DFT results

Experiment gives PbTe (Fm-3m) a volume of 33.73 Å³/atom (diffraction). When rock-salt lead telluride (Fm3̄m) is calculated with r²SCAN+rVV10, the atomic volume is 34.2 Å3/atom. We ran r²SCAN0 on Sr8Ca7HgO16 (Fmmm) and found that its atomic volume is 15.4 Å3/atom. We ran r²SCAN+rVV10 on NbCsSe₂ (P6₃/mmc) and found that its atomic volume is 25.1 Å3/atom. We ran DFT (r2SCAN) on Al₄CuLiNa₂Si₂ (I4/mmm) and found that its atomic volume is 17.7 Å3/atom. We ran DFT (r2SCAN) on Ti₅Ge₄ (Pnma) and found that its atomic volume is 16.0 Å3/atom. We ran DFT (r2SCAN) on RhMg₂Cs₂Sb₃O₁₂ (P4̄) and found that its atomic volume is 16.0 Å3/atom. We ran DFT (r2SCAN) on Sn₂Mn₆B (Fm3̄m) and found that its atomic volume is 15.1 Å3/atom. When Bi₇NdLa₇IO₃₂ (P1) (nonmagnetic calculation) is calculated with DFT (r2SCAN), the atomic volume is 14.8 Å3/atom. When Mo₃Al₂N₆ (P6₃22) is calculated with DFT (r2SCAN), the atomic volume is 9.6 Å3/atom. In the lab, InAs (F-43m) shows a volume of 27.79 Å³/atom (diffraction). We ran HSE06+D3 on InAs (indium arsenide) (R3m) and found that its atomic volume is 27.3 Å3/atom. When Al₅LiO₂N₄ (P2/m) is calculated with DFT (r2SCAN), the atomic volume is 10.7 Å3/atom. When Ni₃Cs₂Ge₅ (R3̄m) is calculated with r²SCAN+rVV10, the atomic volume is 22.6 Å3/atom.